Task: estimate the DFT-r2SCAN result for Ti$_2$CN [R-3m].
Answer: ω$_{max}$(Γ) without LO-TO splitting 715 cm⁻¹, frequency of the lowest-lying optical mode 220 cm⁻¹ and phonon ω$_{rms}$ 437 cm⁻¹

Task: estimate the DFT-r2SCAN result for PdRaH$_2$ [P4/mbm].
Answer: volume per atom 17.7 Å³ per atom

Q: What does DFT-HSE06 give for ThZnN$_2$ [P6$_3$/mmc]?
A: The calculated band gap is 2.71 eV.

Q: What does DFT-PBEsol give for CsKLiGaF6 [F-43m]?
A: The net magnetic moment μ is 0.00 μ_B/atom.

Q: What does r²SCAN+rVV10 give for SnPdSe [Pca2$_1$]?
A: The ΔH$_f$ is -0.54 eV atom⁻¹.

Q: What does DFT-r2SCAN give for CoMgH$_3$ [Pm-3m]?
A: The ΔH$_f$ is -0.21 eV atom⁻¹.

Q: What does DFT-r2SCAN give for VH$_2$ [I4/mmm]?
A: The volume per atom is 6.6 Å³ per atom.
In the lab, VH2 (Fm-3m) shows a volume of 6.49 Å³/atom (diffraction).

Task: estimate the r²SCAN+rVV10 result for Sc$_2$NCl$_2$ [P-3m1].
Answer: density 3.40 g/cm³, decomposition energy ΔE$_d$ (compound minus competing phases) -42 meV/atom, crystal binding energy relative to isolated atoms 5.51 eV atom⁻¹ and electronic density of states at the Fermi level N(E$_F$) 0.28 per eV per atom

Q: What does r²SCAN, with polar phonons by Feynman's polaron give for SbF$_3$ [Ama2]?
A: The large-polaron mass m$_{pol}$ (electrons) is 6.180 m0.

Q: What does r²SCAN+rVV10 give for BaZnO2 [P3121]?
A: The lowest zone-center optical phonon frequency is 78 cm⁻¹, the highest zone-centre phonon wavenumber with the longitudinal-optical (LO) correction is 640 cm⁻¹ and the mean infrared-active phonon frequency is 186 cm⁻¹.

Task: estimate the rev-vdW-DF2 result for Ge7Sb2Se10 [Cm].
Answer: density 5.60 g/cm³

Q: What does DFT-HSE06 give for NaLaO2 [I41/amd]?
A: The ΔH$_f$ is -2.74 eV atom⁻¹.

Q: What does DFT-r2SCAN give for FeRh$_2$Ge [I4/mmm]?
A: The volume per atom is 13.5 Å³ per atom.

Task: estimate the phonons alone in r²SCAN, at 300 K result for NiLiSb [F-43m].
Answer: electronic mean free path ℓ at T = 300 K calculated with r²SCAN 9.7 nm

Task: estimate the r²SCAN+rVV10 result for Cs$_2$GeSe$_4$ [C2/m].
Answer: m$_e$* 0.97 m0

Q: What does DFT-r2SCAN give for CaSn [Cmcm]?
A: The lowest plasma energy E$_p$ over electric-field directions is 2.29 eV, the fraction of incident solar radiation absorbed by a flat surface is 59 %, the plasmonic figure of merit −ε′/ε″ at 555 nm is 0.00, the optical reflectivity at a wavelength of 555 nm is 47 %, the light transmittance τ$_v$ of a layer of thickness 10 nm under daylight illumination is 23 % and the reflectance difference between polarizations at 555 nm is 24 points.

Task: estimate the DFT-r2SCAN result for GaCsH$_3$ [C2/m].
Answer: mean refractive index change per unit pressure 66.57 10⁻³ per GPa and max. Brillouin FOM (n⁷p²/ρv) 410.1 10⁻⁹ m² s/kg

Task: estimate the linear response in r²SCAN result for ZrSc$_2$S$_4$ [Cmmm].
Answer: e-ph coupling parameter λ from the r²SCAN meta-GGA 0.59

Task: estimate the r²SCAN+rVV10 result for PbSrI$_4$ [P2/c].
Answer: net magnetic moment μ 0.00 μ_B/atom

Task: estimate the r²SCAN+D4 result for LiScC$_2$N$_4$ [C2/m].
Answer: static dielectric constant ε$_0$ 12.8

Q: What does DFT-PBEsol give for Co$_2$AsS$_3$ [P2$_1$] (remark: the magnetic order is undecided)?
A: The maximum magnetic moment on an individual atom is 0.21 μB, the magnetisation μ$_{0M}$ is 0.05 T, the magnitude of the spin polarisation P at the Fermi energy is 7 % and the energy of the lowest non-ferromagnetic order relative to the ferromagnetic state is 1 meV per magnetic atom.

Task: estimate the DFT-r2SCAN result for Nb$_2$BaO$_6$ [P-3].
Answer: phonon frequency ω of the strongest Raman-active mode with ω > 50 cm⁻¹ 715 cm⁻¹, scattering efficiency S of the strongest band at Raman shifts above 50 cm⁻¹ 374.1 10⁻⁹ per cm and steradian, total Raman dS/dΩ (non-LO modes with ω > 50 cm⁻¹) 1321.0 10⁻⁹ per cm and steradian, area fraction of the most intense Raman band among all bands above 50 cm⁻¹ (excluding longitudinal modes) 28 % and ω$_{max}$(Γ) without LO-TO splitting 779 cm⁻¹

Q: What does r²SCAN+rVV10 give for LiWO$_3$(OH)·H$_2$O [P1]?
A: The ΔH$_f$ is -1.76 eV atom⁻¹.

Task: estimate the DFT-r2SCAN result for CsClO$_3$ [R3m].
Answer: ΔH$_f$ -0.83 eV atom⁻¹
Measurements on it find a formation enthalpy of -94.6 kcal/mol (298 K).